Computed values

1. Co3HfIn3Zn3Zr2 in Imm2, No. 44, biaxially strained by +0.5% in the (001) plane: PET-MAD-S 1.6 (machine-learned potential) (remark: without LO-TO splitting) highest Γ-point phonon frequency 227 cm⁻¹
2. GaAl5N6 in P31m: r²SCAN (remark: without LO-TO splitting) highest Γ-point phonon frequency 743 cm⁻¹
3. CuNi2Zn in C2/m, No. 12: r²SCAN (remark: without LO-TO splitting) highest Γ-point phonon frequency 281 cm⁻¹
4. AgAlZr2 in P4/mmm, No. 123: BEEF-vdW (remark: without LO-TO splitting) highest Γ-point phonon frequency 298 cm⁻¹
5. BeCd3S2Se2 in R3m: GGA-PBEsol (remark: without LO-TO splitting) highest Γ-point phonon frequency 587 cm⁻¹
6. MoNbTaW in I4/mmm, No. 139, biaxially strained by -0.5% in the (001) plane: HSE (remark: without LO-TO splitting) highest Γ-point phonon frequency 258 cm⁻¹
7. BiSbSeTe2 in P2/m: PET-OMAD-S+D3(BJ) (machine-learned potential) (remark: without LO-TO splitting) highest Γ-point phonon frequency 165 cm⁻¹
8. SSeTe2Ti2 in P3m1, No. 156, biaxially strained by -3.6% in the (0001) plane: vdW-DF-C09 (remark: without LO-TO splitting) highest Γ-point phonon frequency 375 cm⁻¹
9. silicon(IV) sulfide in P3221, No. 154, pressurized to 3 GPa: LDA (remark: without LO-TO splitting) highest Γ-point phonon frequency 553 cm⁻¹ [experiment: SiS2 (bulk chain structure of edge-sharing tetrahedra, Ibam) at ambient pressure: highest zone-centre phonon = 630 cm⁻¹ (Raman)]
10. NaHgSbO4 in I-4: HSE12s (remark: doubtful: it relaxed to a cell whose proportions differ from the given one's by over 8%; without LO-TO splitting) highest Γ-point phonon frequency 776 cm⁻¹
11. AlPt3 in Pm-3m, No. 221, biaxially strained by +1.6% in the (110) plane: HSE (remark: without LO-TO splitting) highest Γ-point phonon frequency 211 cm⁻¹
12. CsVOBrCl3 in P1, -1% biaxial strain in the (100) plane: r²SCAN (remark: without LO-TO splitting) highest Γ-point phonon frequency 1063 cm⁻¹
13. sulphuric acid in C2/c, No. 15, pressurized to 3 GPa: LDA (remark: without LO-TO splitting) highest Γ-point phonon frequency 2348 cm⁻¹
14. Al6Co3NiTi2 in I4mm, No. 107, pressurized to 3 GPa: GGA-PBEsol (remark: without LO-TO splitting) highest Γ-point phonon frequency 396 cm⁻¹
15. LaPd2Sn2 in C2/m, No. 12: GGA-PBEsol (remark: without LO-TO splitting) highest Γ-point phonon frequency 203 cm⁻¹
16. AlBGaP3 in P3m1, No. 156: PET-MAD-S 1.6 (machine-learned potential) (remark: without LO-TO splitting) highest Γ-point phonon frequency 708 cm⁻¹
17. As2Ca3P in P-62m, No. 189, uniaxial [0001] strain of -1.5%: SevenNet-0 (machine-learned potential) (remark: without LO-TO splitting) highest Γ-point phonon frequency 402 cm⁻¹
18. Pb2FeO2F2 in I4/mmm: HSE (remark: without LO-TO splitting) highest Γ-point phonon frequency 449 cm⁻¹
19. ordered Mg0.5Cd0.5S in R3m, No. 160, uniaxial [0001] strain of -0.5%: r²SCAN (remark: without LO-TO splitting) highest Γ-point phonon frequency 342 cm⁻¹
20. Cl6FrKTi in F-43m, No. 216: r²SCAN (remark: without LO-TO splitting) highest Γ-point phonon frequency 325 cm⁻¹
21. B2Co2La in I4/mmm, No. 139, biaxially strained by -1% in the (001) plane: r²SCAN (remark: without LO-TO splitting) highest Γ-point phonon frequency 619 cm⁻¹
22. AsGeLa2Pd2 in P-6m2, No. 187: HSE (remark: without LO-TO splitting) highest Γ-point phonon frequency 209 cm⁻¹
23. MoPt2 in Immm, No. 71, uniaxial [100] strain of -0.5%: r²SCAN (remark: without LO-TO splitting) highest Γ-point phonon frequency 181 cm⁻¹
24. Ga2Al3PBi4 in R3m: r²SCAN (remark: without LO-TO splitting) highest Γ-point phonon frequency 407 cm⁻¹
25. BeHgTe3Zn in Imm2, No. 44: PET-OMat-S (machine-learned potential) (remark: without LO-TO splitting) highest Γ-point phonon frequency 433 cm⁻¹
26. Cd6Se5Te in P3m1, No. 156: GGA-PBEsol (remark: without LO-TO splitting) highest Γ-point phonon frequency 194 cm⁻¹
27. Pt3S4Se2 in P3m1, No. 156: rVV10 (remark: without LO-TO splitting) highest Γ-point phonon frequency 312 cm⁻¹
28. RbNaCdS2 in I-4m2: GGA-PBEsol (remark: without LO-TO splitting) highest Γ-point phonon frequency 290 cm⁻¹
29. HfMo2Pt2Ti3 in I4mm, No. 107, biaxially strained by -1.2% in the (110) plane: PET-OMat-S (machine-learned potential) (remark: without LO-TO splitting) highest Γ-point phonon frequency 287 cm⁻¹
30. AgScZn2 in Fm-3m, No. 225: HSE (remark: without LO-TO splitting) highest Γ-point phonon frequency 244 cm⁻¹
31. Ta2Nb2GeSi in P4mm: SevenNet-0 (machine-learned potential) (remark: without LO-TO splitting) highest Γ-point phonon frequency 334 cm⁻¹
32. 1T-NbSe2 in P-3m1, +5.4% shear strain between [11-20] and [0001]: rVV10 (remark: without LO-TO splitting) highest Γ-point phonon frequency 289 cm⁻¹